Calculated properties

BKS (force field) predicts that SiO2 (space group P212121) (-1% biaxial strain in the (010) plane) has an atomic volume of 13.0 Å^3/atom. As measured, unstrained SiO2 (P3221) has a volume of 12.58 Å³/atom (298 K, diffraction).

rev-vdW-DF2 predicts that ordered Sb2S1.5Te1.5 (space group Cm) has an atomic volume of 28.4 Å^3/atom.

Stillinger-Weber (force field) predicts that beta-HgS (-3.6% uniaxial strain along [111]) has an atomic volume of 24.8 Å^3/atom. As measured, unstrained HgS (F-43m) has a volume of 25.05 Å³/atom (diffraction).

HISS gives Sr2AuCuP2 (space group P-6m2) an atomic volume of 22.0 Å^3/atom.

r2SCAN meta-GGA gives A15 Nb3Sn (-2% biaxial strain in the (110) plane) an atomic volume of 18.4 Å^3/atom. As measured, unstrained Nb3Sn (Pm-3n) has a volume of 18.49 Å³/atom (diffraction).

PET-OMat-S (machine-learned potential) predicts that Cr2NbWN4 (space group P3m1) (-0.8% biaxial strain in the (0001) plane) has an atomic volume of 11.5 Å^3/atom.

DFT (PBEsol) predicts that In2Se (space group P63/mmc) has an atomic volume of 26.9 Å^3/atom.

rVV10 gives C4H6O2 (space group P21/c) (at 3 GPa) an atomic volume of 7.3 Å^3/atom. In the lab, C4H6O2 (P21/c) at ambient pressure shows a volume of 8.96 Å³/atom (180 K, diffraction).

MACE-MPA-0 (machine-learned potential) gives ZnCdSn4O6 (space group Pm) an atomic volume of 19.9 Å^3/atom.

MACE-MPA-0 (machine-learned potential) gives Ag (space group Im-3m) an atomic volume of 18.3 Å^3/atom. When Ag (Fm-3m) is measured, the volume is 17.06 Å³/atom (diffraction).

SevenNet-l3i5 (machine-learned potential) predicts that Bi2TeO6 (space group Aea2) (-1.5% biaxial strain in the (001) plane) has an atomic volume of 13.8 Å^3/atom.

DFT (PBEsol) gives In (space group Im-3m) an atomic volume of 25.9 Å^3/atom. Experiment gives In (I4/mmm) a volume of 26.14 Å³/atom (diffraction).

DFT (PBEsol) predicts that TiRuAl (space group Amm2) has an atomic volume of 15.2 Å^3/atom.

PET-OMat-S (machine-learned potential) gives Co6VSi4 (space group P-6m2) an atomic volume of 11.5 Å^3/atom.

HSE06 hybrid DFT predicts that Au2HgSiSe4 (space group I-42m) has an atomic volume of 25.4 Å^3/atom.

r2SCAN meta-GGA predicts that Na4MgSi2Se6 (space group C2) has an atomic volume of 23.4 Å^3/atom.

r²SCAN+D3(BJ)-ATM predicts that Chevrel-phase Mo3Te4 (-2% uniaxial strain along [0001]) has an atomic volume of 25.6 Å^3/atom. In experiments on unstrained Mo3Te4 (R-3), the volume is 24.94 Å³/atom (293 K, diffraction).

PET-OMat-S (machine-learned potential) gives Pd7AuAl8 (space group Cm) an atomic volume of 15.9 Å^3/atom.

MS2 predicts that Sc3FeN (space group Pm-3m) has an atomic volume of 16.8 Å^3/atom.

SevenNet-l3i5+D3(BJ) (machine-learned potential) gives C10H5F5Fe (space group P21/m) an atomic volume of 10.1 Å^3/atom. Experiment gives C10H5F5Fe (P21/m) a volume of 10.81 Å³/atom (100 K, diffraction).

r²SCAN+rVV10 gives Si (space group Pm-3m) (started as R-3m) an atomic volume of 16.0 Å^3/atom. Experiment gives Si (Fd-3m) a volume of 20.02 Å³/atom (diffraction).

MACE-MPA-0 (machine-learned potential) predicts that MnPd5P (space group P4/mmm) has an atomic volume of 15.2 Å^3/atom.

r2SCAN meta-GGA predicts that YRhZn4 (space group F-43m) has an atomic volume of 15.5 Å^3/atom.

DFT (PBEsol) gives Rh5Ge (space group C2/m) (+3% biaxial strain in the (001) plane) an atomic volume of 14.2 Å^3/atom.